Simulation summary

Within DFT (r2SCAN), O4SnV (space group Pnc2) (remark: doubtful: the gap is so narrow that the bands may be inverted) is found to have a direction-averaged hole mass m_h (harmonic mean) of 1.697 m_e.
MoSSe3Ti (space group P3m1) (lattice fixed to that of WMoSSe3) was studied in rev-vdW-DF2, where its mean NN distance equals 2.494 Å and its mean bond length between the Ti site and its 6 nearest neighbours equals 2.527 Å.
GaSb (space group Pm-3m) (on the lattice of InSb) was studied in PW91, where its mean density of states in a window of roughly ±0.2 eV centred on E_F equals 0.599 states/eV per atom.
Experiment gives unstrained C6Li (P6/mmm) a band gap of 0 eV (a metal, no gap). Within GFN1-xTB (tight binding), stage-1 C6Li (+1.5% biaxial strain parallel to (0001)) is found to have a computed electronic band gap of 0.00 eV.
GeSi2Sn (space group P3m1) (-2.25% uniaxial strain parallel to [1-100]) was studied in DFT (PBE), where its computed electronic band gap equals 0.00 eV.
Within WC, a sheet of HfS4Se2Sn2 is found to have a computed electronic band gap of 0.61 eV.
Within DFT (r2SCAN), HfN2Zr (space group Pmma) (-3.6% biaxial strain parallel to (010)) is found to have a V/N of 11.2 Å^3/atom.
Within DFT (PBE), Fe4Ge6Pb (space group I-42m) is found to have a total magnetic moment per atom of 0.17 μB per atom.
Within DFT (PBE), ZrW2TiSi4 (space group Pm) is found to have a mean density of states in a window of roughly ±0.2 eV centred on E_F of 0.645 states/eV per atom.
When Ba2LaNbO6 (C2/m) is measured, the volume is 15.61 Å³/atom (300 K, diffraction). Ba2LaNbO6 (space group Fm-3m) was studied in RPBE, where its V/N equals 17.2 Å^3/atom.
Sc3GaN4 (space group C2/m) (on the lattice of Sc3InN4) was studied in DFT (PBEsol), where its electron band mass equals 0.35 m_e.
Within DFT (r2SCAN), F2O5Pb3Tl2 (space group I4/mmm) (remark: doubtful: it includes the strain energy of another functional's geometry) is found to have a formation enthalpy of -1.17 eV atom⁻¹.
HfZrSn2S8 (space group C2/m) was studied in DFT (r2SCAN), where its direction-averaged hole mass m_h (harmonic mean) equals 0.734 m_e.
Within DFT (r2SCAN), CdO2Sn (space group P4/nmm) is found to have a unit-cell parameter a of 4.116 Å, a unit-cell parameter c of 9.404 Å, a ρ_calc of 5.485 g/cm³, a mean NN distance of 2.242 Å, a minimum first-shell distance around Sn of 2.298 Å and a maximum first-shell Sn–neighbour separation r_max of 2.298 Å.
Within DFT (PBEsol), MgCu2-type BaPd2 (remark: doubtful) is found to have a mean density of states in a window of roughly ±0.2 eV centred on E_F of 0.211 states/eV per atom.
Within PET-MAD-S 1.6 (machine-learned potential), O4SiSn (space group Cmmm) (remark: without LO-TO splitting) is found to have a highest optical phonon frequency at Γ of 851 cm⁻¹.